DFT results

DFT-LDA predicts that the (010) Sc2AlN3 surface (Immm, No. 71) (4.5 Å film) has a computed direct band gap of 1.005 eV.

DFT-LDA gives a sheet of YInTe2Cl2 (Pc) (2 layers) a computed direct band gap of 1.322 eV.

HSEsol predicts that the (101) surface of Ge (I4/mmm) (10.3 Å film, hydrogen-capped) has a computed direct band gap of 1.911 eV.

GGA-PBE gives a (11-20) thin film of CaAl2Si2 (about 8 Å thick) a computed direct band gap of 0.856 eV.

GGA-PBEsol gives a (001) film of SnGeO4 (about 8 Å thick ({101} on the underlying tetragonal axes), with S for the outermost O) a computed direct band gap of 0.803 eV.

HSE06@PBE gives a two-dimensional crystal of PbSnO2 (P4/nmm, No. 129) (5 layers) a computed direct band gap of 2.249 eV.

HSE06@PBE predicts that a (110) thin film of lithium zinc phosphide (about 8 Å thick) has a computed direct band gap of 2.286 eV.

HSE predicts that BeZnSnGeP4 (I-4, No. 82) has a computed direct band gap of 1.880 eV.

GGA-PBEsol predicts that the (010) NaSc2AgO4 surface (C2/m, No. 12) (8.0 Å film) has a computed direct band gap of 2.758 eV.

r²SCAN predicts that the (100) RuSeTe surface (Pmn2_1, No. 31) (7.9 Å film) (remark: doubtful: the gap is so narrow that the bands may be crossed or inverted) has a computed direct band gap of 0.120 eV.

HSE06@PBE gives the (110) surface of zircon (ZrSiO4) (7.0 Å film) a computed direct band gap of 6.192 eV.

HSE06@PBE gives a two-dimensional crystal of In2PBr (Pmn2_1, No. 31) (1 layer) a computed direct band gap of 1.406 eV.

r²SCAN predicts that the (11-20) surface of In2CTe (R3m) (8.0 Å film) has a computed direct band gap of 0.865 eV.

HSE06@PBE gives the (11-20) Cd3ZnSe4 surface (P3m1, No. 156) (4.2 Å film) a computed direct band gap of 3.117 eV.

HSE06@PBE predicts that the (11-20) MgZnO2 surface (P3m1, No. 156) (9.9 Å film) has a computed direct band gap of 3.752 eV. Experiment gives MgZnO2 (alloy, P63mc) a band gap of 4.5 eV (film).

GGA-PBEsol gives the (110) surface of AlScGaN3 (I4mm) (4.3 Å film) a computed direct band gap of 1.305 eV.